{"compound": "(110)-oriented cubic LiAlH4 surface", "space_group": "P-43m, #215", "system": "d_slab = 14.2 Å", "method": "r2SCAN", "calculated minimum direct band gap [eV]": 4.516}
{"compound": "hexagonal Ga2TeSe", "space_group": "P6_3mc, #186", "system": "2D sheet, 2 layers thick", "method": "HSE06@PBE", "calculated minimum direct band gap [eV]": 1.595, "measured": "GaTe0.5Se0.5 (alloy, monoclinic, C2/m): band gap = 1.8 eV (nanostructure, photoluminescence)"}
{"compound": "(110)-oriented CdTe surface", "system": "d_slab = 9.4 Å", "method": "revPBE+D3(BJ)", "calculated minimum direct band gap [eV]": 1.477, "measured": "bulk CdTe (zinc blende, F-43m): band gap = 1.5 eV"}
{"compound": "(010)-oriented monoclinic SnGeSTe surface", "space_group": "Cm, #8", "system": "d_slab = 8.4 Å", "method": "r2SCAN", "calculated minimum direct band gap [eV]": 1.179}
{"compound": "orthorhombic GaTeCl", "space_group": "Pnnm, #58", "method": "PBE+D3(BJ)", "calculated minimum direct band gap [eV]": 2.152}
{"compound": "tetragonal Al5P3Sb2", "space_group": "I-4m2, #119", "method": "r2SCAN", "calculated minimum direct band gap [eV]": 1.211}
{"compound": "WS3", "space_group": "P4/ncc", "system": "sheet, 1 layer", "method": "HSE06@PBE", "calculated minimum direct band gap [eV]": 1.635}
{"compound": "(100)-oriented tetragonal In2GaP3 surface", "space_group": "I-4m2, #119", "system": "d_slab = 4.1 Å", "method": "HSE06@PBE", "calculated minimum direct band gap [eV]": 2.240}